Computed values

Calculations on NbPd2Al [P4/mmm] (at 4 GPa) with r²SCAN yield a mean density of states in a window of roughly ±0.2 eV centred on EF of 0.556 states/eV per atom and a mean Fermi speed of 4.969 10⁵ m/s.

Calculations on ordered Sn0.125Ge0.25Si0.625 [Pmm2] (-3.6% biaxial strain in the (100) plane, other dimensions held) with GGA-PBEsol (remark: without LO-TO splitting) yield an ω_max(Γ) of 507 1/cm.

With r2SCAN+rVV10, we obtain for Cs3AgTe [P63/m] (-1% uniaxial strain along [0001]) (remark: doubtful) a mean density of states in a window of roughly ±0.2 eV centred on EF of 0.351 states/eV per atom.

With SG4, we obtain for NaSnAlF6 [P1] a calculated band gap of 4.48 eV.

With HSE, we obtain for Au2Cu3 [I4/mmm] (at 12 GPa) an average volume per atom of 13.2 Å3/atom.

Calculations on Na2GeN2 [I4/mmm] (-0.75% biaxial strain in the (100) plane) with GGA-PBEsol (remark: without LO-TO splitting) yield an ω_max(Γ) of 964 1/cm.

With rVV10, we obtain for WVS3Se [P3m1] a lowest ω_opt(Γ) (< 0 if imaginary) of 27.75 1/cm.

Calculations on CsCl-type CaPd with GGA-PBEsol yield an average volume per atom of 20.9 Å3/atom.

Calculations on Cd3Mg3Se5Te [P3m1] with DFT-LDA (remark: doubtful: it includes the strain energy of another functional's geometry) yield a formation energy per atom of -0.81 eV/atom.

With GGA-PBEsol, we obtain for BiAsOS2 [Ima2] a lowest ω_opt(Γ) (< 0 if imaginary) of -195.0 1/cm.

Calculations on MgCdZn4Se6 [Pmm2] with GGA-PBEsol (remark: doubtful) yield a static k value of 10.0.

With r²SCAN, we obtain for MgIn3O [Pm-3m] a length of lattice vector a of 4.805 angstrom, a calculated density of 5.761 g/cm3, an average distance from each atom to its closest neighbor of 2.601 angstrom and an average distance d_avg from In to the 2 nearest atoms of 2.402 angstrom.

Calculations on wurtzite ZnSe [P63mc] (+3.6% shear strain between [11-20] and [1-100]) with r2SCANh yield a calculated smallest valence-to-conduction band gap at the same k-point of 2.439 eV. In the lab, unstrained ZnSe (wurtzite, P63mc) shows a band gap of 2.8 eV (0 K, direct).

Calculations on monoclinic gallia with HSE yield a calculated smallest valence-to-conduction band gap at the same k-point of 4.217 eV. In the lab, Ga2O3 (C2/m) shows a smallest direct gap of 4.9 eV (β, ARPES).

With SCAN, we obtain for BaAg2SiS4 [I222] a reciprocal of the direction-averaged inverse hole effective mass of 0.456 m0.

With optB88-vdW, we obtain for TiWP2 [P-3m1] a lowest ω_opt(Γ) (< 0 if imaginary) of 192.1 1/cm.

Calculations on NaAgC2 [P4/mmm] with PBE0 yield a lowest ω_opt(Γ) (< 0 if imaginary) of 100.8 1/cm.

With GGA-PBEsol, we obtain for LaScNi2Sn2 [P-3m1] (+1.5% shear strain between [11-20] and [0001]) a lowest ω_opt(Γ) (< 0 if imaginary) of 90.04 1/cm.

Calculations on AgAl2AsSe2 [I-4m2] with r²SCAN yield a formation energy per atom of -0.68 eV/atom.

With r²SCAN, we obtain for IrPtNiAl3 [P4mm] an average volume per atom of 13.2 Å3/atom.

Calculations on TiAg3 [P63/mmc] (-2% biaxial strain in the (0001) plane) with GGA-PBEsol yield a lowest ω_opt(Γ) (< 0 if imaginary) of 77.91 1/cm.

With r²SCAN, we obtain for Sr3Sc2O6 [I4/mmm] (+1.2% biaxial strain in the (001) plane) a (001) out-of-plane strain of -0.784 %.

Calculations on 2H-MoTe2 [P63/mmc] (-1% uniaxial strain along [11-20]) with rev-vdW-DF2 (remark: doubtful: the differences between the cells may be largely numerical noise or rounding) yield a phonon thermal conductivity along the c-axis at room temperature of 2.326 W/m-K. In experiments on unstrained MoTe2 (P63/mmc), the thermal conductivity is 2.5 W/(m K) (single crystal, along c, 300 K, TDTR).

With r²SCAN, we obtain for Be6S5O [P31m] a length of lattice vector a of 5.743 angstrom, a c lattice constant of 5.438 angstrom, a calculated density of 2.463 g/cm3, an average distance from each atom to its closest neighbor of 1.920 angstrom, a min. Be–1NN distance of 1.718 angstrom and a d_max from Be to its first coordination shell of 2.077 angstrom.